Calculations on an isolated sheet of HfSn3Te6S2 with optB88-vdW (remark: doubtful) yield a work function of 5.4 eV. Calculations on an isolated sheet of 1T-titanium diselenide (1-layer) with rev-vdW-DF2 yield a work function of 5.5 eV. With r2SCAN meta-GGA, we obtain for a (11-20)-oriented NiCoO2 surface (R-3m) (5.6 Å slab) a work function of 4.6 eV. With DFT-LDA, we obtain for a (10-10)-oriented Hf2CO surface (R-3m) (5.6 Å slab) a work function of 4.3 eV. Calculations on a (110)-oriented Heusler LiAg2Sn surface (6.9 Å slab) with DFT (PBE) yield a work function of 4.2 eV. Calculations on the (110) surface of TiZrCN (P4/mmm) (4.5 Å film) with DFT (PBEsol) yield a work function of 2.9 eV. With DFT (PBEsol), we obtain for a (110) film of IrCuAl2 (about 8 Å thick, with Ta for the outermost Al) a work function of 4.4 eV. With DFT-LDA, we obtain for an isolated sheet of niobium diselenide (P63/mmc) (3-layer) a work function of 5.9 eV. Experiment gives NbSe2 (P63/mmc) a work function of 5.9 eV.